ordered LiCl0.75Br0.25 in #65 was studied in PBE, where its calculated minimum vertical band gap equals 5.411 eV.
Measurements on unstrained ThAl2 (P6/mmm) find a volume of 23.13 Å³/atom (diffraction). Within r²SCAN+rVV10, ThAl2 in #191 (+1.2% uniaxial strain along [0001]) is found to have an atomic volume of 23 Å3/atom.
MoTiN2 in #187 (on the lattice of ZrTiN2) was studied in r2SCAN, where its calculated VBM–CBM gap equals 0.0 eV.
In the lab, unstrained Fe3Pt (Pm-3m) shows an ordered moment of 2.7 μB (for Fe). L12 Fe3Pt (-2.4% biaxial strain in the (001) plane) was studied in PBEsol, where its average DOS within approximately ±0.2 eV of the Fermi level equals 1.147 states/eV per atom, its average Fermi velocity equals 3.080 10⁵ m/s, its DOS spin polarization near EF equals -41.89 %, its largest local magnetic moment (spin contribution) equals 2.593 Bohr magnetons, its strain energy Es equals 6.845 meV per atom and its mean in-plane stress σ∥ (positive = tensile) equals -4.124 GPa.
Within PBEsol, double perovskite Ba2MgWO6 (+1.6% biaxial strain in the (001) plane, other dimensions held) is found to have a min. optical phonon freq. at Γ (imag. as negative) of 105.4 cm⁻¹, an average high-frequency dielectric constant of 4.570, a long-wavelength refractive index n∞ averaged over polarisation directions of 2.138 and a birefringence (ne − no) of -0.003.
Within HSE06@PBE, InB5N6 in #189 (at 6 GPa) is found to have a calculated VBM–CBM gap of 3.0 eV.
Within optB86b-vdW, Pd2Ge in #194 (at 6 GPa) is found to have an atomic volume of 15 Å3/atom.
YGa3O6 in R3 (-1% biaxial strain in the (0001) plane) was studied in PBE, where its atomic volume equals 11 Å3/atom.
La2Au2GeIn in #156 (+3% uniaxial strain along [1-100], other dimensions held) was studied in PBE, where its calculated VBM–CBM gap equals 0.0 eV.
SrPbHfTiO6 in #82 (+2% biaxial strain in the (100) plane, other dimensions held) was studied in PBE (remark: doubtful), where its calculated minimum vertical band gap equals 2.490 eV.
YRu3SnSi in #187 (+3.6% biaxial strain in the (0001) plane) was studied in PBEsol, where its calculated VBM–CBM gap equals 0.0 eV.
InAl2P2As in #156 was studied in LAK, where its min. optical phonon freq. at Γ (imag. as negative) equals 82.36 cm⁻¹.